Computed values

Q: What does MACE-MPA-0 (machine-learned potential) give for Mo$_3$PtRh$_2$ (space group P$\bar{6}$m2, No. 187) (remark: without LO-TO splitting)?
A: The highest phonon wavenumber at q = 0 (without LO–TO splitting) is 190 cm^-1.

Task: estimate the PET-OMAD-S (machine-learned potential) result for CuP$_3$Si$_2$ (space group Imm2, No. 44) (remark: without LO-TO splitting).
Answer: highest phonon wavenumber at q = 0 (without LO–TO splitting) 515 cm^-1

Q: What does HSE06 give for As$_2$Na$_2$Th (space group P$\bar{3}$m1, No. 164) ((11$\bar{2}$0) biaxial strain, ε = +2.4%) (remark: without LO-TO splitting)?
A: The highest phonon wavenumber at q = 0 (without LO–TO splitting) is 190 cm^-1.

Q: What does r2SCAN give for diamond (C) (+3% biaxial strain in (110), no Poisson relaxation) (remark: without LO-TO splitting)?
A: The highest phonon wavenumber at q = 0 (without LO–TO splitting) is 1293 cm^-1.
When unstrained C (diamond, Fd-3m) is measured, the highest zone-centre phonon is 1333 cm⁻¹ (single crystal, confocal micro-Raman).

Task: estimate the PBEsol result for KN$_2$Ta (space group I$\bar{4}$2d, No. 122) (remark: without LO-TO splitting).
Answer: highest phonon wavenumber at q = 0 (without LO–TO splitting) 1027 cm^-1

Task: estimate the r2SCAN result for Cd$_6$S$_5$Se (space group P3m1, No. 156) (remark: without LO-TO splitting).
Answer: highest phonon wavenumber at q = 0 (without LO–TO splitting) 294 cm^-1

Q: What does PBEsol give for CSi$_3$ (space group Imm2, No. 44) ((001) biaxial strain, ε = -4.5%) (remark: without LO-TO splitting)?
A: The highest phonon wavenumber at q = 0 (without LO–TO splitting) is 745 cm^-1.

Q: What does r2SCAN give for F$_6$HgRbSc (space group P312, No. 149) (remark: without LO-TO splitting)?
A: The highest phonon wavenumber at q = 0 (without LO–TO splitting) is 479 cm^-1.